Simulation summary

Formula, Symmetry, System, Functional, Remark, Result, measured
GeSSe, -, "2D form, -1.6% biaxial strain in its plane", HSE06 hybrid DFT, "doubtful: the step to a band edge, which was taken from another method's bands, may not hold here", calculated direct band gap 1.428 eV, -
Ta2Al, P42/mnm, on the lattice of V2Al, r²SCAN+SOC, -, density of electronic states g(E) within roughly 0.4 eV on either side of the Fermi level 0.504 states/eV per atom, -
ScGa2AlN4, Pm, -, DFT-LDA, -, mean Sc-site bond distance (CN = 4) 2.043 Å, -
HZO, R-3m, -, HSE06 hybrid DFT, -, calculated band gap Eg 5.1 eV, -
Al3GaS6, R3, -, GGA-PBE, -, Debye temperature from elastic wave velocities 482.5 K, -
Ga4TeSe3, P3m1, at 4 GPa, PET-OMat-S+D3(BJ) (machine-learned potential), -, mean atomic volume 23 Å^3/atom, -
PbSrF4, R-3m, on the lattice of BaSrF4, PET-MAD-S 1.6 (machine-learned potential), -, lowest q = 0 optical phonon frequency ν_opt (minus sign if imaginary) 50.93 cm⁻¹, -
LuIn3, Pm-3m, "-3.6% biaxial strain in the (001) plane, other dimensions held", GGA-PBEsol, -, "density of electronic states g(E) within roughly 0.2 eV on either side of the Fermi level 0.427 states/eV per atom; E_strained − E_unstrained 33.72 meV atom⁻¹; average in-plane normal stress (+ tensile, − compressive) -6.719 GPa", -
Cd4As2Se, P-6m2, -, optB88-vdW, -, density of electronic states g(E) within roughly 0.2 eV on either side of the Fermi level 0.100 states/eV per atom, -
GeSiO4, Cmmm, +3% biaxial strain in the (001) plane, GGA-PBEsol, -, cell length a 6.244 Å; unit-cell parameter b 6.313 Å; cell parameter along the c axis 2.742 Å; calculated density 5.061 g/cm³; average nearest-neighbor distance 1.823 Å; shortest center-to-vertex distance in the O coordination polyhedron 1.791 Å, -
CoFe2Ni, Cmmm, -, GGA-PBE, -, magnetization M 1.8 μB/atom, -
MnPtNi6, Pmm2, -, MACE-MPA-0 (machine-learned potential), -, lowest q = 0 optical phonon frequency ν_opt (minus sign if imaginary) 105.0 cm⁻¹, -
Sc4AlN5, R-3m, +2.4% uniaxial strain along [0001], GGA-PBEsol, -, mean atomic volume 11 Å^3/atom, -
SnSi, Pmma, -1% biaxial strain in the (010) plane, GFN1-xTB (tight binding), -, mean atomic volume 27 Å^3/atom, -
CoAg, P6_3/mmc, on the lattice of CoPd, r2SCAN meta-GGA, -, density of electronic states g(E) within roughly 0.2 eV on either side of the Fermi level 0.546 states/eV per atom; average Fermi velocity 5.290 10⁵ m/s; spin polarization ratio near the Fermi energy -52.51 %; largest atomic spin magnetic moment 1.952 μ_B, -
PbSn2SSe2, P-3m1, "-3.6% biaxial strain in the (11-20) plane, other dimensions held", PET-OMat-S (machine-learned potential), -, lowest q = 0 optical phonon frequency ν_opt (minus sign if imaginary) 50.02 cm⁻¹, -
Cd2ZnTe3, P6_3mc, -, GGA-PBEsol, -, calculated band gap Eg 0.5 eV, -
K2CuGaH6, Fm-3m, at 3 GPa, revPBE, -, density of electronic states g(E) within roughly 0.2 eV on either side of the Fermi level 0.116 states/eV per atom, -
HfZrSe4, R-3m, -3% biaxial strain in the (0001) plane, GGA-PBEsol, -, cell length a 4.799 Å; cell parameter along the c axis 18.71 Å; calculated density 7.816 g/cm³; average nearest-neighbor distance 2.681 Å; shortest center-to-vertex distance in the Hf coordination polyhedron 2.651 Å; distance from hafnium to the furthest atom in its first coordination sphere 2.801 Å, -
WMoCSi, P3m1, +1% biaxial strain in the (0001) plane, GGA-PBE, -, mean atomic volume 13 Å^3/atom, -
MgSnTe2, P4/mmm, -, r²SCAN+rVV10, -, GH 30.20 GPa; Young's modulus E in the Hill approximation 75.23 GPa; elastic stiffness constant C11 89.75 GPa; elastic stiffness constant C12 46.38 GPa; elastic stiffness constant C13 12.38 GPa; elastic stiffness constant C33 121.8 GPa, -
Ba2SnPbO6, P4/mmm, -2% biaxial strain in the (100) plane, GGA-PBE, -, calculated band gap Eg 0.0 eV, -
In2Ga3AlAs6, P3m1, +1% biaxial strain in the (0001) plane, DFT-LDA, -, calculated band gap Eg 0.0 eV, -
Hf2NbO6, P-3m1, -1.5% uniaxial strain along [1-100], GGA-PBEsol, -, mean atomic volume 10 Å^3/atom, -
Pb2ZnSeTe2, P3m1, at 3 GPa, r2SCAN meta-GGA, -, volume change -10.65 %, -
HfTiSe4, P2_1/c, at 6 GPa, r2SCAN meta-GGA, -, density of electronic states g(E) within roughly 0.4 eV on either side of the Fermi level 0.163 states/eV per atom; enthalpy relative to the R-3m phase -211.6 meV atom⁻¹, -
potassium aluminate, Fd-3m, on the lattice of RbAlO2, HSE06 hybrid DFT, -, calculated band gap Eg 4.5 eV, -
gallium nitride, -, on the lattice of AlN, GGA-PBE, -, calculated band gap Eg 2.4 eV, "unstrained GaN (wurtzite, P63mc): band gap 3.4 eV (at Γ)"
rh-indium oxide, -, +2.25% uniaxial strain along [11-20], PET-OMat-S (machine-learned potential), -, mean atomic volume 13 Å^3/atom, unstrained In2O3 (R-3c): volume 12.61 Å³/atom (diffraction)
HfZr3O8, P-4m2, +1.5% biaxial strain in the (001) plane, GGA-PBEsol, -, cell length a 3.632 Å; cell parameter along the c axis 10.27 Å; calculated density 7.112 g/cm³; average nearest-neighbor distance 2.086 Å; shortest center-to-vertex distance in the O coordination polyhedron 2.078 Å; distance from oxygen to the furthest atom in its first coordination sphere 2.089 Å, -
GaAlAs2, P-4m2, on the lattice of GaAlP2, GGA-PBE, without LO-TO splitting, ω_max(Γ) 408 cm⁻¹, -
Ta2CN, P-6m2, -, GGA-PBE, -, density of electronic states g(E) within roughly 0.4 eV on either side of the Fermi level 0.490 states/eV per atom, -